CoRu₃WSi₅ (P4mm) (-1.2% biaxial strain in the (001) plane) was studied in HSE06, where its theoretical band gap equals 0.00 eV. Within r²SCAN+rVV10, Sn₂PtCo₂Pd (P3m1) (on the lattice of PdCo2PtGe2) is found to have a theoretical band gap of 0.00 eV. Within HSEsol, Al₂Li₃PdZr₂ (P3m1) is found to have a theoretical band gap of 0.00 eV. Within LDA, TaY₂N₃O (Immm) (remark: doubtful: the gap is so narrow that the bands may be crossed or inverted) is found to have a theoretical band gap of 0.12 eV. Within HSE06, Mg7S2Se2Te3 (R3m) (-1.5% biaxial strain in the (11-20) plane) is found to have a theoretical band gap of 2.34 eV. Within HSE06+D3(BJ), C₂₉H₂₃OP (Cc) (at 2 GPa) is found to have a theoretical band gap of 4.38 eV. Within HSE06, ZnNa₄As₂ (R3̄m) is found to have a theoretical band gap of 1.19 eV. Within HSEsol+SOC, TaTi₃C₃ (Cmcm) (+1.6% biaxial strain in the (010) plane) is found to have a theoretical band gap of 0.00 eV. C₈H₈N₂O₂ (C2/c) (at 3 GPa) was studied in revPBE0, where its theoretical band gap equals 4.12 eV. Within r2SCAN, Sn₃Si₇ (Cm) is found to have a theoretical band gap of 0.41 eV. Within AK13, In2Ga5As5Sb2 (R3m) (remark: doubtful: the gap is so narrow that the bands may be crossed or inverted) is found to have a theoretical band gap of 0.12 eV. ZrSiC₂ (P3m1) was studied in r2SCAN, where its theoretical band gap equals 0.60 eV. NbTiVS₆ (Cm) (-0.75% uniaxial strain along [010]) was studied in PBEsol+DMFT, where its theoretical band gap equals 0.00 eV. Within PBEsol, Au₂USi₂ (P4/nmm) (remark: not the ground state) is found to have a theoretical band gap of 0.00 eV. Experiment gives Au2USi2 (I4/mmm) a band gap of 0 eV (a metal, no gap). paraelectric LiNbO3 (R-3c) was studied in WC, where its theoretical band gap equals 2.57 eV. Experiment gives LiNbO3 (trigonal, R3c) a band gap of 4.0 eV. PtV (Pm3̄m) (on the lattice of TiPt) was studied in PBEsol, where its theoretical band gap equals 0.00 eV. Within r2SCAN, In₂NiLu (Cmcm) (+2.4% biaxial strain in the (001) plane, other dimensions held) is found to have a theoretical band gap of 0.00 eV. Y3Sc3Al2N8 (R3m) (-1.5% uniaxial strain along [1-100]) was studied in HSE06, where its theoretical band gap equals 1.04 eV. Hg₂Pb₂SeTe₃ (R3̄m) was studied in HSE06, where its theoretical band gap equals 0.00 eV. Within MN15-L, HfGa₂MgO₆ (R3) is found to have a theoretical band gap of 4.70 eV. Within TASK, Zn₃MgTe₄ (P4̄3m) is found to have a theoretical band gap of 2.67 eV. Experiment gives Zn3MgTe4 (alloy, F-43m) a band gap of 2.4 eV (UV-vis-NIR transmittance). AuPd₂Te₆ (P3̄1m) (P-31m order with 67% unlike pairs) was studied in HISS, where its theoretical band gap equals 0.00 eV. Ni₆PdRh₂Fe₃ (Pmm2) was studied in HSE12s (remark: doubtful: the cell isn't fully relaxed), where its theoretical band gap equals 0.00 eV. AlNi₄Ca₄ (C2/m) (+1.5% biaxial strain in the (010) plane, other dimensions held) was studied in HSE06, where its theoretical band gap equals 0.00 eV. Within HSE06, ZnPb₄Se₃Te₂ (R3̄m) is found to have a theoretical band gap of 0.61 eV. Within PBE0, zinc selenate (I4₁/a) is found to have a theoretical band gap of 5.03 eV. Within HSEsol, CrMoP2 (P-3m1) is found to have a theoretical band gap of 0.00 eV. Within HSE06, HMnOI (Pmc2₁) (-1% biaxial strain in the (010) plane) is found to have a theoretical band gap of 2.27 eV. manganese aluminum (Pm3̄m) (+1.5% uniaxial strain along [111]) was studied in HSE06, where its theoretical band gap equals 0.00 eV. thiourea (P2₁2₁2) (at 0.5 GPa) was studied in rVV10, where its theoretical band gap equals 2.81 eV. Within DSH, SrMgZnF6 (P312) (-1% biaxial strain in the (0001) plane) is found to have a theoretical band gap of 11.90 eV. Cd₂SrAs₂ (P3̄m1) (+1.6% uniaxial strain along [0001], other dimensions held) was studied in HSE06@PBE, where its theoretical band gap equals 0.72 eV.